hexagonal CaNb₄O₁₁ (space group P6₃22, no. 182) by r2SCAN → average volume per atom 12.9 Å3/atom
orthorhombic Tl₃TaSe₂S₂ (space group Fmm2, no. 42) by r2SCAN+rVV10 → average volume per atom 29.4 Å3/atom
Sc₂AlC MAX phase, spin-restricted by r2SCAN → average volume per atom 17.6 Å3/atom
hexagonal La₃AgSiSe₇ (space group P6₃, no. 173) by r2SCAN+rVV10 → average volume per atom 25.7 Å3/atom [experimental value: volume 24.16 Å³/atom (diffraction)]
La16Bi15AlO48 (space group R3) by B3LYP → average volume per atom 20.1 Å3/atom
orthorhombic Sr₂BiFeSe₅ (space group Pnma, no. 62) by r2SCAN+rVV10 → average volume per atom 27.4 Å3/atom
cubic Co₃NiSi₈ (space group Pm3̄m, no. 221) by revTPSS → average volume per atom 12.5 Å3/atom
monoclinic La₂Zr₃O₉ (space group C2/m, no. 12) by r2SCAN+rVV10 → average volume per atom 14.7 Å3/atom
CsSrAsTe3 (space group P21/c) by r2SCAN+rVV10 → average volume per atom 38.3 Å3/atom
monoclinic Cu₁₅Mg₈CrO₃₂ (space group C2/m, no. 12) by r2SCAN+U → average volume per atom 11.0 Å3/atom
tetragonal AcMgTe (space group I4/mmm, no. 139) by r2SCAN+rVV10 → average volume per atom 33.5 Å3/atom
InGeS3 (space group P-31m) by r2SCAN+rVV10 → average volume per atom 22.5 Å3/atom
rhombohedral InSbTe₃ (space group R3m, no. 160) by rev-vdW-DF2 → average volume per atom 32.0 Å3/atom
LiGaMo2O8 (space group P-1) by r2SCAN → average volume per atom 13.0 Å3/atom [experimental value: volume 12.93 Å³/atom (293 K, diffraction)]
orthorhombic MnRhGe (space group Ima2, no. 46) by r2SCAN → average volume per atom 14.7 Å3/atom [experimental value: volume 14.71 Å³/atom (diffraction)]
monoclinic Mo₇SeBr₁₆Cl₈ (space group Cm, no. 8) by r2SCAN+U+rVV10 → average volume per atom 28.9 Å3/atom